Simulation summary

Calculations on BiAgCs2Br6 double perovskite with HSE06 (remark: the highest polar mode's) yield a TO phonon at Γ of 129 cm⁻¹.

With r2SCAN+rVV10, we obtain for Ag5SbS4 (Cmc21) a calculated band gap of 1.04 eV. When Ag5SbS4 (Cmc21) is measured, the band gap is 1.6 eV (stephanite).

With r2SCAN, we obtain for Sn2SrSe4 (No. 43) (remark: it relaxed far from the starting structure) a volume of 31.2 Å³ per atom. In experiments on Sn2SrSe4 (Fdd2), the volume is 28.99 Å³/atom (293 K, diffraction).

With PBE+D3, we obtain for orthoferrite YbFeO3 (Pnma) a formation energy of -2.23 eV per atom.

Calculations on tetragonal TlS (No. 140) (on the r2SCAN+rVV10 structure) with HSE06 yield a calculated band gap of 1.07 eV. When it is measured, the band gap is 0.9 eV.

Calculations on B2 TiOs (Pm-3m) with r2SCANh yield a lattice constant a of 3.076 Å. Experimentally, it has a = 3.08 Å (CsCl).

With MS2, we obtain for cubic RbBH4 (No. 216) an elastic constant C33 of 32.0 GPa, an elastic constant C44 of 6.0 GPa and an elastic constant C66 of 6.0 GPa.

Calculations on LuLa3Se6 (No. 58) with revPBE yield a formation energy of -1.94 eV per atom.

With BEEF-vdW, we obtain for Ag3Ba4Ge20 (No. 223) a lattice constant a of 11.110 Å. Experimentally, it has a = 10.847 Å (clathrate type I, 298 K).

Calculations on Cs2TeI6 (No. 225) with LDA yield a volume of 40.5 Å³ per atom.

Calculations on bismuthinite (Bi2S3) (on the r2SCAN+rVV10 structure) with r2SCAN+rVV10 with independent particles and HSE06's gap yield an electronic permittivity of 11.7. When it is measured, the electronic permittivity is 10.9 (orthorhombic).

Calculations on YAG (Al5Y3O12) (No. 230) (on the r2SCAN structure) with HSE06 yield a calculated band gap of 6.26 eV. Measurements on it find an optical gap of 6.4 eV (garnet, single crystal).

Calculations on perovskite MnEuO3 with revPBE+D3 yield a spin moment of Eu of 6.27 μB and a spin moment of Mn of 2.78 μB.

Calculations on Pb2Nb2O15Se4 (No. 15) with PBE yield a volume of 16.6 Å³ per atom. In the lab, it shows a volume of 15.45 Å³/atom (293 K, diffraction).

Calculations on hexagonal TaB2 with vdW-DF2 yield a longitudinal speed of sound of 6.35 km/s, a transverse speed of sound of 3.58 km/s and a Debye temperature of 554 K. In experiments on it, the Debye temperature is 452 K (calorimetric, low temperature, acoustic modes only convention, low-temperature heat capacity).

Calculations on TaCl3 (No. 12) with r2SCANh yield a volume of 24.4 Å³ per atom. In the lab, TaCl3 (Fd-3m) shows a volume of 41.17 Å³/atom (diffraction).

With PBEsol, Reuss's bound at 300 K, on the crystal relaxed again in that, we obtain for rock salt KBr (No. 225) a bulk modulus of 13 GPa. In experiments on it, the bulk modulus is 14.8 GPa (NaCl structure, 298 K, adiabatic).

With vdW-DF3-opt2, we obtain for hexagonal La2O2S (No. 164) a calculated band gap of 2.96 eV.

Calculations on Re2Al (I4/mmm) with HSE06, corrected for spin-orbit coupling yield a formation energy of -0.30 eV per atom.

With QSGW, we obtain for chalcopyrite LiInTe2 (I-42d) (on the r2SCAN+rVV10 structure) a calculated least direct gap of 3.11 eV. Measurements on LiInTe2 (I-42d) find a band gap of 1.46 eV (chalcopyrite).

With r2SCAN, we obtain for CePO4 (P21/c) a formation energy of -3.25 eV per atom. As measured, it has a formation enthalpy of -1964 kJ/mol (powder, 298 K, oxide melt solution calorimetry).

Calculations on weissbergite (TlSbS2) (No. 2) with LDA (remark: of the electrons alone, at long wavelengths) yield a refractive index of 3.77 and a birefringence of 0.616.

Calculations on trirutile Ta2CoO6 with r2SCAN+rVV10 yield a lattice constant a of 4.732 Å and a lattice constant c of 9.103 Å. Measurements on it find a = 4.737, c = 9.176 Å (trirutile, 300 K, powder XRD Rietveld refinement).

Calculations on LaSbS2Br2 (P21/c) with revPBE+D3 yield a formation energy of -1.38 eV per atom.